DFT results

Q: What does PBE give for FeS (space group P4/nmm, no. 129) (remark: not the ground state)?
A: The density of states within about 0.2 eV of the Fermi level is 0.927 states/eV per atom, the mean Fermi velocity is 2.805 10⁵ m/s, the spin polarisation near the Fermi level is -42.13 %, the largest spin moment on one atom is 1.360 μB, the Drude plasma energy (mean over directions) is 4.493 eV and the Drude plasma energy (in the basal plane) is 5.446 eV.
As measured, FeS (P-62c) has an ordered moment of 3.21 μB (for Fe).

Task: estimate the PBEsol result for Cu2GaMnSe4 (space group I-4, no. 82).
Answer: density of states within about 0.2 eV of the Fermi level 0.342 states/eV per atom, spin polarisation near the Fermi level 99.15 % and largest spin moment on one atom 4.051 μB

Q: What does LDA give for N2TaV (space group P4/mmm, no. 123) (2.5 GPa)?
A: The density of states within about 0.2 eV of the Fermi level is 0.697 states/eV per atom.

Task: estimate the r²SCAN result for a 2D sheet of BiGaGeTe4 (in the unit cell of GeBiSbTe4).
Answer: density of states within about 0.2 eV of the Fermi level 0.269 states/eV per atom

Task: estimate the revPBE result for Li2MgSnY2 (space group P3m1, no. 156) (in the unit cell of Y2Ag2MgSn).
Answer: density of states within about 0.2 eV of the Fermi level 0.894 states/eV per atom

Q: What does PBE give for TaNb2N3 (space group Amm2) (+4.5% uniaxial strain along [010], other dimensions held)?
A: The density of states within about 0.2 eV of the Fermi level is 0.080 states/eV per atom.

Q: What does revPBE give for MoN2Ti (space group P6_3/mmc, no. 194) ((0001) plane strained biaxially by -1%)?
A: The density of states within about 0.2 eV of the Fermi level is 0.580 states/eV per atom.

Q: What does AM05 give for MnFeCo2Ni4 (space group Pmm2)?
A: The density of states within about 0.2 eV of the Fermi level is 1.121 states/eV per atom, the spin polarisation near the Fermi level is -1.72 % and the largest spin moment on one atom is 2.762 μB.

Q: What does PBE give for AlLa2NiO6 (space group P4/mmm, no. 123)?
A: The density of states within about 0.2 eV of the Fermi level is 0.104 states/eV per atom and the spin polarisation near the Fermi level is 1.07 %.

Q: What does r²SCAN give for NbRu (space group P4/mmm, no. 123) (uniaxial strain ∥ [110]: +1%, transverse dimensions constant)?
A: The density of states within about 0.2 eV of the Fermi level is 1.079 states/eV per atom and the mean Fermi velocity is 4.891 10⁵ m/s.

Q: What does vdW-DF2 give for IrRhAl6 (space group P-6m2)?
A: The density of states within about 0.2 eV of the Fermi level is 0.265 states/eV per atom.

Task: estimate the WC result for HfSi4Ti3 (space group Pm, no. 6).
Answer: density of states within about 0.2 eV of the Fermi level 0.299 states/eV per atom

Task: estimate the SCAN result for ReRh2Si2Y (space group Cmmm, no. 65).
Answer: density of states within about 0.2 eV of the Fermi level 0.656 states/eV per atom

Q: What does PBEsol give for a sheet of PdTaNbTe6 (remark: doubtful)?
A: The density of states within about 0.2 eV of the Fermi level is 0.254 states/eV per atom.

Q: What does LDA give for Co2NiPt (space group Cmmm, no. 65)?
A: The density of states within about 0.2 eV of the Fermi level is 1.136 states/eV per atom, the mean Fermi velocity is 3.199 10⁵ m/s, the spin polarisation near the Fermi level is -66.95 % and the largest spin moment on one atom is 1.715 μB.

Q: What does r²SCAN give for BaFeO3 (space group P6_3/mmc, no. 194) (under +6.75% shear between [1-100] and [11-20])?
A: The density of states within about 0.2 eV of the Fermi level is 0.298 states/eV per atom, the spin polarisation near the Fermi level is -100 % and the largest spin moment on one atom is 1.729 μB.